DFT results

1. beta-YDS [C2/m], -1.5% (001) biaxial strain: DFT-PBEsol lattice parameter a 6.755 Å, lattice constant b 8.831 Å, lattice parameter c 4.812 Å, crystallographic density Dx 4.083 g/cm3, mean distance to the closest neighbouring atom 1.740 Å, minimum first-shell distance around Si 1.628 Å [lab value: Y2Si2O7 (C2/m): a = 6.873, b = 8.97, c = 4.718 Å (298 K, on the paper's own axes); unstrained Y2Si2O7 (keiviite, monoclinic, thortveitite group, C2/m): density 4.05 g/cm³]
2. B31 rhodium germanide, +3.6% shear, axes [001] and [010]: DFT-PBE mean distance to the closest neighbouring atom 2.493 Å, minimum first-shell distance around Ge 2.493 Å, longest Ge–X distance (X = first-shell neighbor) 2.953 Å
3. Zn2SSe [P-4m2], +0.75% biaxial strain in the (001) plane: LAK (remark: doubtful: the cell isn't fully relaxed) energy relative to the unstrained structure 0.767 meV atom⁻¹, mean in-plane normal stress in the tension-positive convention 0.633 GPa
4. indium monotelluride [I4/mcm]: DFT (LDA) formation energy -0.27 eV per atom [lab value: formation enthalpy -17.2 kcal/mol (298 K)]
5. zinc-blende AlAs [F-43m]: DFT-HSE06 calculated lowest direct bandgap 2.958 eV [lab value: smallest direct gap 2.95 eV (zincblende, 300 K)]
6. Fe2PtPd [P4/mmm], spin-unpolarized: DFT-PBEsol electronic DOS in a window of about ±0.4 eV centered on the Fermi energy 2.154 states/eV per atom
7. TiVO4 [P21/m], -3% (100) biaxial strain: DFT-PBE magnetic moment 0.17 Bohr magnetons per atom
8. InGa2AlO6 [Cm], under uniaxial strain of -3% in the [100] direction: SevenNet-l3i5 (machine-learned potential) V/N 11.3 Å³ per atom
9. Mn4In3Al2O14 [P321]: PBE+U lattice parameter a 7.854 Å, lattice parameter c 5.093 Å
10. YScAlN3 [Imm2], at 8 GPa: DFT-PBE V/N 11.3 Å³ per atom
11. YAlS3 [P63/mmc], at 2.5 GPa: DFT-PBEsol calculated lowest direct bandgap 1.085 eV
12. aluminum nitride [P63/mmc]: DFT-PBE (remark: doubtful: it includes the strain energy of another functional's geometry) formation energy -0.82 eV per atom [lab value: AlN (P63mc): formation enthalpy -76.1 kcal/mol (298 K, dissociation pressure)]
13. MoPAs [Cm], under uniaxial strain of +1.6% in the [100] direction: SevenNet-0 (machine-learned potential) V/N 16.0 Å³ per atom
14. Nb6CP5 [P2/m]: DFT-PBEsol V/N 15.1 Å³ per atom
15. Pb4Sn3Se7 [R-3m], -1% (0001) biaxial strain: vdW-DF V/N 31.0 Å³ per atom
16. InAuSb2 [P-4m2], keeping the InGaSb2 lattice: revPBE electronic DOS in a window of about ±0.2 eV centered on the Fermi energy 0.535 states/eV per atom, average band velocity magnitude at EF 6.238 10⁵ m/s
17. W3MoTeSe7 [Pm], -1.5% (001) biaxial strain: PBE+D3(BJ) energy relative to the unstrained structure 6.486 meV atom⁻¹, mean in-plane normal stress in the tension-positive convention -3.314 GPa
18. Sn5Ga3 [R-3m]: DFT (LDA) V/N 23.3 Å³ per atom
19. C [Fd-3m], +1.2% biaxial strain in the (001) plane: SCC-DFTB (tight binding) calculated band gap 6.42 eV [lab value: C (diamond, Fd-3m): band gap 5.47 eV (undoped)]
20. Ru3Pt [Imm2]: DFT-PBE electronic DOS in a window of about ±0.2 eV centered on the Fermi energy 1.075 states/eV per atom, average band velocity magnitude at EF 3.921 10⁵ m/s
21. lithium metathioborate [P3m1], +2% [0001] uniaxial strain, lateral dimensions fixed: DFT-PBEsol effective mass of electrons 0.39 m₀
22. Ag3Zn3Sn2 [Pmm2]: DFT-PBEsol electronic DOS in a window of about ±0.2 eV centered on the Fermi energy 0.286 states/eV per atom
23. AlTaSe4 [I41md]: SevenNet-0 (machine-learned potential) (remark: without LO-TO splitting) highest-frequency Γ mode without LO–TO splitting 300 cm-1
24. HfSn3Se6S2, sheet, +1.5% biaxial strain in its plane: DFT-r2SCAN electron affinity (EA) 5.92 eV